Calculated properties

According to DFT-PBEsol, NdMg [P4/mmm, #123] (under biaxial strain of -2% in the (001) plane) has a volume of 28.8 Å³/atom. When unstrained NdMg (Pm-3m) is measured, the volume is 28.76 Å³/atom (diffraction). According to vdW-DF-cx, gallium arsenide has a shear modulus (Hill average) of 41.75 GPa, a Young's modulus (Hill average) of 103.8 GPa, an elastic constant C11 of 106.1 GPa, an elastic constant C12 of 48.24 GPa and an elastic constant C44 of 53.40 GPa. As measured, it has a shear modulus of 46.6 GPa, a Young's modulus of 116 GPa, a C11 of 118 GPa (293 K), a C12 of 53.8 GPa (zinc blende, 300 K) and a C44 of 59.4 GPa (zincblende, single crystal, pure). At the rev-vdW-DF2 level, HfSSe [P3m1, #156] shows a volume of 23.2 Å³/atom. At the DFT-PBEsol level, Nb$_2$CO [P3m1, #156] shows a density of states within about 0.2 eV of the Fermi level of 0.291 states/eV per atom and a mean Fermi velocity of 2.779 10⁵ m/s. According to DFT-PBEsol, lanthanum gallate [Imma, #74] (under biaxial strain of -0.75% in the (010) plane) has a volume of 11.6 Å³/atom. In the lab, unstrained LaGaO3 (Pnma) shows a volume of 11.78 Å³/atom (diffraction). According to GW (G0W0@PBE), Sn$_3$SSe$_5$ [P3m1, #156] has a computed smallest direct gap of 1.280 eV. Experiment gives Sn3SSe5 (alloy, P-3m1) an optical gap of 1.41 eV (300 K, piezoreflectance). At the SevenNet-0 (machine-learned potential) level, titanium orthosilicate [P$\bar{4}$2$_1$m, #113] shows a shear modulus (Hill average) of 133.0 GPa, a Young's modulus (Hill average) of 337.7 GPa, an elastic constant C11 of 317.1 GPa, an elastic constant C12 of 173.6 GPa, an elastic constant C13 of 180.5 GPa and an elastic constant C33 of 560.5 GPa. At the GFN1-xTB (tight binding) level, AlIn$_5$P$_6$ [P$\bar{4}$m2, #115] (remark: without LO-TO splitting) shows a top optical phonon of 366 cm-1.